Simulation summary

- KO3Br (space group P21/m): GGA-PBEsol static dielectric constant 5.8 [experiment: KO3Br (R3m): static permittivity = 7.3 (298 K, at 2 MHz)]
- Br12OsS2 (space group #12): HSE calculated band gap 1.29 eV
- MnPbSb2O8 (space group Cmmm): r²SCAN density of states within about 0.4 eV of the Fermi level 0.142 states/eV per atom, spin polarisation near the Fermi level 13.19 %, shear modulus (Hill average) 65.44 GPa, Young's modulus (Hill average) 170.9 GPa, largest spin moment on one atom 3.406 μB, Poisson's ratio (Hill average) 0.306
- Cl6K2NaY (space group #148), +3% biaxial strain in the (0001) plane: HSE onset of strong absorption (10 per μm) 6.869 eV, reflectance at 589 nm 5.454 %, refractive index at 589 nm 1.609, extinction coefficient at 589 nm 0.000, refractive index at 193 nm 2.009, extinction coefficient at 193 nm 0.001
- CdHgSSe (space group #156), on the lattice of HgZnSSe: r²SCAN mean distance to the nearest neighbour 2.497 Å, mean distance from the Cd site to its 4 nearest neighbours 2.530 Å
- Pt3Te2 (space group #155): r²SCAN lattice constant a 6.755 Å, lattice constant c 8.078 Å, density 13.12 g/cm³, mean distance to the nearest neighbour 2.657 Å
- O8Sr3V2 (space group #166), +1.5% biaxial strain in the (0001) plane: GGA-PBEsol calculated band gap 3.59 eV [experiment: unstrained O8Sr3V2 (rhombohedral, R-3m): optical gap = 3.85 eV (fundamental absorption boundary, optical absorption)]
- CsF2Tl (space group #38): GGA-PBEsol formation energy -2.14 eV/atom
- C7H3BrN4 (space group #4), at 1.5 GPa: rVV10 (remark: doubtful: the cell isn't fully relaxed) electron effective mass 3.10 m_e
- InAs2Al2P5 (space group C2221): HSE calculated band gap 0.76 eV
- Al4Cr3 (space group #139), -1.6% biaxial strain in the (001) plane: GGA-PBEsol density of states within about 0.2 eV of the Fermi level 0.482 states/eV per atom, spin polarisation near the Fermi level -10.45 %, largest spin moment on one atom 1.839 μB, magnetocrystalline anisotropy (positive for an easy axis) 0.023 meV/atom, magnetocrystalline anisotropy per volume (positive for an easy axis) 0.277 MJ/m³, orbital moment of the most magnetic element 0.001 μB
- TaSn4S6Se4 (space group P3m1): r2SCAN+rVV10 formation energy -0.60 eV/atom
- AlLa2Li3Sn4 (space group #115): r²SCAN formation energy -0.67 eV/atom
- AuLaSiZn2 (space group #44), +1.2% uniaxial strain along [100]: PET-MAD-S 1.6 (machine-learned potential) volume 19.2 Å³/atom
- Co5Ti (space group #8): GGA-PBEsol lattice constant a 9.115 Å, lattice constant b 2.540 Å, lattice constant c 5.870 Å, density 8.673 g/cm³, mean distance to the nearest neighbour 2.415 Å, β of the conventional cell 105.2 °
- O4Rb2U (space group #65): HSE calculated smallest direct gap 4.024 eV
- C2O6P2S2 (space group #15), at 6 GPa: r2SCAN+D3(BJ) calculated smallest direct gap 1.974 eV
- HfSSi (space group #129): PET-MAD-S 1.6 (machine-learned potential) shear modulus (Hill average) 90.10 GPa, Young's modulus (Hill average) 221.3 GPa, elastic constant C11 247.9 GPa, elastic constant C12 89.91 GPa, elastic constant C13 84.02 GPa, elastic constant C33 212.4 GPa
- Hg3SeTe4Zn2 (space group #71): GGA-PBEsol formation energy -0.11 eV/atom
- Cu3FeZr4 (space group #123): GGA-PBEsol magnetic moment 0.05 μB/atom
- Ba2Lu2O5 (space group #46), +1.5% biaxial strain in the (100) plane: TPSSh calculated band gap 3.52 eV
- BaNiO3 (space group #221): MACE-MPA-0 (machine-learned potential) volume 13.2 Å³/atom [experiment: BaNiO3 (P63mc): volume = 13.20 Å³/atom (diffraction)]
- Nb2Si4VW (space group #47), at 12 GPa: rSCAN density of states within about 0.2 eV of the Fermi level 0.535 states/eV per atom
- AsBaCdF (space group #129): GGA-PBEsol (remark: doubtful) mean electronic relative permittivity 8.591, long-wavelength refractive index (mean over directions) 2.931